Computed values

We ran PW91 on Ba2N (space group R-3m, rhombohedral) (at 0.5 GPa) and found that its electronic density of states near the Fermi level (within about 0.2 eV) is 0.637 states/eV per atom and its mean carrier speed at the Fermi energy is 2.792 10⁵ m/s.
We ran GGA-PBE on Au3AgIn (space group P3m1, trigonal) (+2% biaxial strain in the (0001) plane, other dimensions held) and found that its electronic density of states near the Fermi level (within about 0.2 eV) is 0.322 states/eV per atom.
We ran GGA-PBE on a two-dimensional crystal of GeIn2STe3 and found that its electronic density of states near the Fermi level (within about 0.2 eV) is 0.282 states/eV per atom.
We ran r²SCAN on Pb2NbTiO6 (space group P4/mmm, tetragonal) and found that its electronic density of states near the Fermi level (within about 0.2 eV) is 0.238 states/eV per atom, its electron spin polarization in an energy window around EF is 24.70 % and its largest local magnetic moment (spin contribution) is 0.402 μB.
We ran r²SCAN on RuFe2Ni (space group P4/mmm, tetragonal) (+3% uniaxial strain along [001], other dimensions held) and found that its electronic density of states near the Fermi level (within about 0.2 eV) is 1.035 states/eV per atom, its mean carrier speed at the Fermi energy is 2.392 10⁵ m/s, its electron spin polarization in an energy window around EF is -36.22 % and its largest local magnetic moment (spin contribution) is 3.145 μB.
We ran r²SCAN on TaNbC2 (space group P3m1) (on the lattice of TaNbN2) and found that its electronic density of states near the Fermi level (within about 0.2 eV) is 0.627 states/eV per atom and its mean carrier speed at the Fermi energy is 4.290 10⁵ m/s.
We ran r²SCAN on TaWCo6 (space group P-6m2, hexagonal) and found that its electronic density of states near the Fermi level (within about 0.2 eV) is 0.435 states/eV per atom, its electron spin polarization in an energy window around EF is -30.16 % and its largest local magnetic moment (spin contribution) is 0.737 μB.
When YTaP2Cl2 (space group P-6m2, hexagonal) (on the lattice of ScTaP2Cl2) is calculated with rev-vdW-DF2, the electronic density of states near the Fermi level (within about 0.2 eV) is 0.675 states/eV per atom.
When NbWB2 (space group Amm2, orthorhombic) is calculated with GGA-PBEsol, the electronic density of states near the Fermi level (within about 0.2 eV) is 0.368 states/eV per atom and the mean carrier speed at the Fermi energy is 5.968 10⁵ m/s.
When a two-dimensional crystal of PdBr2 is calculated with GGA-PBEsol, the electronic density of states near the Fermi level (within about 0.2 eV) is 1.967 states/eV per atom.
When WMo2Al (space group Ama2, orthorhombic) (+1.2% uniaxial strain along [001]) is calculated with GGA-PBEsol, the electronic density of states near the Fermi level (within about 0.2 eV) is 0.441 states/eV per atom, the strain energy Es is 2.078 meV/atom and the stress along the uniaxial loading direction (positive for tension) is 3.706 GPa.
We ran GGA-PBEsol on D03-ordered Fe3Al and found that its electronic density of states near the Fermi level (within about 0.2 eV) is 0.862 states/eV per atom, its mean carrier speed at the Fermi energy is 2.500 10⁵ m/s, its electron spin polarization in an energy window around EF is -37.23 % and its largest local magnetic moment (spin contribution) is 2.337 μB. When it is measured, the ordered moment is 2.18 μB (for Fe).
We ran r²SCAN on HfTi3Si4 (space group Pm) and found that its electronic density of states near the Fermi level (within about 0.2 eV) is 0.256 states/eV per atom.
When a sheet of MoReSe4 is calculated with LDA, the electronic density of states near the Fermi level (within about 0.2 eV) is 0.482 states/eV per atom.
When Hg4Sb (space group R-3m) is calculated with r²SCAN, the electronic density of states near the Fermi level (within about 0.2 eV) is 0.354 states/eV per atom.
We ran vdW-DF-cx on WPBr (space group P-6m2, hexagonal) and found that its electronic density of states near the Fermi level (within about 0.2 eV) is 0.818 states/eV per atom.